First-principles data

compound & space group & system & theory & remark & result & experiment \\
\hline
TiTaNb2N4 & P3m1 & neutral Ti vacancy, under +1.5% of biaxial strain in the (0001) plane, 32-atom cell & PBEsol & - & avg. 1NN radial relaxation around the defect (+ outward, − inward) 0.074 Å; largest displacement magnitude among host-lattice atoms 0.082 Å & - \\
Al₂MgSe₄ spinel & - & - & SevenNet-l3i5 (machine-learned potential) & - & formation energy per atom -0.95 eV/atom & - \\
TaHfSe₄ & P2/m & - & PBEsol & - & DOS near E_F (about ±0.2 eV) 0.350 states/eV per atom & - \\
SnSrP & P4/nmm & (100)-oriented surface, 4.3 Å film & MACE-MPA-0 (machine-learned potential) & - & specific surface energy 0.60 J m-2 & - \\
phenacite-type Ge₃N₄ & - & (0001)-oriented surface, 7.8 Å film & PBE & - & specific surface energy 1.94 J m-2 & - \\
MoSeS & P3̄m1 & As dopant on a Se site (As_Se) (site 2 of 2), 1 in 12 & r²SCAN+D3(BJ) & - & a-axis lattice constant 3.236 Å; lattice parameter c 25.16 Å; avg. dopant–NN distance (3 neighbors) 2.515 Å; ΔV/V (per-atom volumes) -0.572 % & - \\
rock-salt LaTe & - & (001)-oriented surface, 9.7 Å film & PBE & - & DOS near E_F (about ±0.2 eV) 0.620 states/eV per atom & - \\
BiSbSeTe₂ & R3m & - & PBE+D3(BJ) & - & formation energy per atom -0.22 eV/atom & - \\
HfTi3O8 & I-42m & - & GLLB-SC & doubtful & electron effective mass m* 1.78 m₀ & - \\
MgCN₂ & C2/m & - & PBEsol & doubtful & electron effective mass m* 0.94 m₀ & - \\
GaInSeTe & R3m & two-dimensional (2D) nanosheet, 3 layers & HSE06@PBE & doubtful & ionization energy 5.84 eV & - \\
ZnMgF₄ & P4̄2₁m & - & SevenNet-l3i5 (machine-learned potential) & - & mean atomic volume 11.8 Å3/atom & - \\
TiSeTe & P3m1 & two-dimensional (2D) nanosheet, 1 layer & PBE+D3(BJ) & doubtful & work function φ 4.76 eV & - \\
Ni₂RuCo₂Si₁₀ & Imm2 & - & PBE & - & avg. distance from Ru to its 8 NNs 2.431 Å & - \\
ZnCd₂Cl₆ & C2/m & two-dimensional (2D) nanosheet, 2 layers & HSE06@PBE & - & electron affinity 3.70 eV & - \\
GeSiN₂O & Cm & neutral O monovacancy (V_O) (next to 2 Si), 30-atom cell & PBE & - & avg. 1NN radial relaxation around the defect (+ outward, − inward) -0.227 Å; largest displacement magnitude among host-lattice atoms 0.234 Å & - \\
RuB2 & Pmmn & - & PBEsol & - & formation energy per atom -0.31 eV/atom & - \\
MgPd2PtN3F3 & Pm & - & PET-MAD-S 1.6 (machine-learned potential) & - & formation energy per atom -0.58 eV/atom & - \\
PtSeTe & P3m1 & neutral antisite Pt on the Te sublattice (Pt_Te), 27-atom cell & rev-vdW-DF2 & - & DOS near E_F (about ±0.4 eV) 0.327 states/eV per atom & - \\
GeSiO₄ & Cmmm & (100)-oriented surface, 6.1 Å film & PBEsol & - & ionization energy 8.20 eV & - \\
AlY₂InN₄ & P3m1 & (112̄0)-oriented surface, 3.6 Å film & PET-OMat-S (machine-learned potential) & - & specific surface energy 0.96 J m-2 & - \\
ZnBe₃STeSe₂ & Cm & (010)-oriented surface, 15.2 Å film & PBE & - & electron affinity 3.97 eV & - \\
thortveitite-type Mg₂As₂O₇ & C2/m & (110)-oriented surface, 10.3 Å film & HSE06@PBE & doubtful: the cells may differ in a second way, such as a distortion that only some of them made, so their differences needn't come from the stated change & computed VBM–CBM gap 5.06 eV & - \\
TiZrGe₂Si₂ & C2 & (100)-oriented surface, 6.6 Å film & PET-MAD-S 1.6 (machine-learned potential) & - & specific surface energy 1.49 J m-2 & - \\
Pd₂LaSb₂ & P4/nmm & (100)-oriented surface, 6.9 Å film & PBE & - & work function φ 4.03 eV & - \\
delafossite InCuO₂ & R3̄m & (112̄0)-oriented surface, 5.0 Å film & revPBE & doubtful: it includes the strain energy of another functional's geometry & specific surface energy 0.86 J m-2 & - \\
PdPtFe & P1 & - & r2SCAN & - & DOS near E_F (about ±0.4 eV) 0.639 states/eV per atom; spin polarization around the Fermi energy -50.91 %; maximum site-projected spin moment 3.443 μB & - \\
delta′-NbN & P63/mmc & (10-10) surface, 5.2 Å film & PBE & - & mean nearest-neighbor separation 2.132 Å; slab thickness between the outermost nuclei 3.779 Å; shortest interatomic contact 2.116 Å & - \\
Al₄GaSb₅ & R3m & (112̄0)-oriented surface, 4.4 Å film & PBEsol & - & specific surface energy 0.52 J m-2 & - \\
SiO₂ & I4̄ & (110)-oriented surface, 6.3 Å film & HSE06@PBE & - & computed lowest direct bandgap 5.272 eV & bulk SiO2 (P42/mnm): optical gap = 8.75 eV (single crystal, 290 K, optical absorption threshold) \\
AlGaInP₃ & Imm2 & neutral antisite In on the Ga sublattice (In_Ga), 30-atom cell & PBE & - & avg. 1NN radial relaxation around the defect (+ outward, − inward) 0.143 Å; largest displacement magnitude among host-lattice atoms 0.149 Å & - \\
Al₄CdMgO₈ & F4̄3m & neutral Li at an interstitial site (Liᵢ), 28-atom cell & PBE & - & largest displacement magnitude among host-lattice atoms 0.329 Å & - \\